wurtzite AlSb, -0.75% (10-10) biaxial strain / PET-MAD-S 1.6+D3(BJ) (machine-learned potential) / volume 28.8 Å³ per atom; vs experiment: unstrained AlSb (F-43m): volume 28.86 Å³/atom (diffraction)
In2Al3NAs4 (R3m, no. 160) / GGA-PBEsol / volume 22.2 Å³ per atom